BN (P-6m2) by GW (G0W0@PBE) -> calculated E_gap 5.96 eV [experiment: optical gap 6.04 eV (deep-UV cryogenic micro-photoluminescence of the exciton)]
RbNa2 (P-3m1) by AM05 -> calculated E_gap 0.00 eV
LaGaO3 (R-3c), lattice fixed to that of LaAlO3 by HSE06@PBE -> calculated E_gap 6.39 eV [experiment: unstrained LaGaO3 (Pnma): band gap 4.4 eV]
Ca2PI (R-3m), biaxially strained by -2.4% in the (11-20) plane, cell otherwise fixed by HSE06@PBE -> calculated E_gap 2.21 eV
zinc-blende InSb by HSE -> calculated E_gap 0.20 eV [experiment: band gap 0.17 eV (ZnS type, 298 K)]
In (I4/mmm), +4.5% shear, axes [001] and [100] by GGA-PBE -> calculated E_gap 0.00 eV [experiment: unstrained In (I4/mmm): band gap 0 eV (a metal, no gap)]
anatase TiO2 (I4_1/amd), (001) biaxial strain, ε = +1% by GW (G0W0@PBE) -> calculated E_gap 3.46 eV [experiment: unstrained TiO2 (anatase, I41/amd): band gap 3.2 eV (bulk value)]
cadmoselite (CdSe) by r²SCAN+rVV10 -> calculated E_gap 1.09 eV [experiment: band gap 1.73 eV (wurtzite, at Γ)]
ZrSiC2 (R3m), [0001] axis strained uniaxially by +1.5% by mBJ -> calculated E_gap 1.44 eV
SnSi3 (P3m1) by PBEsol0 -> calculated E_gap 1.03 eV
SrGaSiH (P3m1) by GGA-PBE -> calculated E_gap 0.48 eV
β-ZrNCl, P = 4.5 GPa by PBE+D3(BJ) -> calculated E_gap 1.71 eV [experiment: ZrNCl (R-3m) at ambient pressure: band gap 3.0 eV]
B3 ZnO by GGA-PBE -> calculated E_gap 0.63 eV [experiment: band gap 3.27 eV (zinc blende)]
2H graphite (C), (0001) biaxial strain, ε = -1.2% by HSE -> calculated E_gap 0.00 eV [experiment: unstrained C (graphite, P63/mmc): band gap 0.0 eV (0 K)]
LaSc3As4 (Pm-3m) by optB88-vdW -> calculated E_gap 0.00 eV
berndtite (SnS2) (P-3m1) by GW (G0W0@PBE) -> calculated E_gap 1.96 eV [experiment: band gap 2.22 eV (hexagonal, 300 K)]